DFT results

- Ti₄MoPd₃ (space group P4/mmm): HISS calculated energy gap 0.00 eV
- Ta₂O₅ (space group C2/m), biaxial ε∥ = -2%, (100) plane: HSE06 calculated energy gap 4.22 eV [lab value: Ta2O5 (phase not stated): band gap 4.0 eV (n-type)]
- Sr₂IrH₅ (space group I4mm): r2SCAN (remark: doubtful) electron effective mass m* 0.92 mₑ
- Ti₃Ir₂NiAl₃ (space group P-62m), biaxial ε∥ = +1.5%, (0001) plane: r²SCAN+rVV10 electronic DOS in a window of about ±0.2 eV centered on the Fermi energy 0.287 states/eV per atom, strain energy 7.164 meV per atom, mean in-plane stress σ∥ (positive = tensile) 4.998 GPa
- Li₂MgZnN₂ (space group R3m), under +3% shear between [11-20] and [1-100]: PBEsol+U calculated energy gap 1.45 eV
- FrKI₂ (space group R-3m), biaxial ε∥ = +3%, (0001) plane: vdW-DF-cx atomic volume 52.3 Å³/atom
- rhombohedral BaTiO₃, biaxial ε∥ = +2%, (10-10) plane: PET-OMat-S (machine-learned potential) strain energy 3.539 meV per atom, mean in-plane stress σ∥ (positive = tensile) 2.094 GPa
- In₃TePS (space group P3m1): TM (remark: doubtful) electronic DOS in a window of about ±0.2 eV centered on the Fermi energy 0.289 states/eV per atom
- Mn₃Sn (space group P4mm): r2SCAN atomic volume 16.3 Å³/atom [lab value: Mn3Sn (P63/mmc): volume 15.77 Å³/atom (diffraction)]
- HfTaNbC₃ (space group P3m1): rev-vdW-DF2 electronic DOS in a window of about ±0.2 eV centered on the Fermi energy 0.289 states/eV per atom
- Ge2Si3C2 (space group R3m), at 2 GPa: MACE-MPA-0 (machine-learned potential) (remark: without LO-TO splitting) maximum zone-center phonon frequency (no LO-TO splitting) 692 1/cm
- NbVIr₂O₈ (space group Immm): PBEsol atomic volume 10.7 Å³/atom
- In2GaAlP3Sb (space group Cm), -2% biaxial strain in the (001) plane: optB88-vdW atomic volume 25.4 Å³/atom
- Pb2SnS2Te (space group P3m1): r²SCAN+SOC E_f -0.44 eV/atom
- LuGa₂N₃ (space group Imm2): r2SCAN (remark: without LO-TO splitting) maximum zone-center phonon frequency (no LO-TO splitting) 648 1/cm
- Fr₂Na₃ICl₄ (space group Cm): PET-MAD-S 1.6 (machine-learned potential) E_f -1.99 eV/atom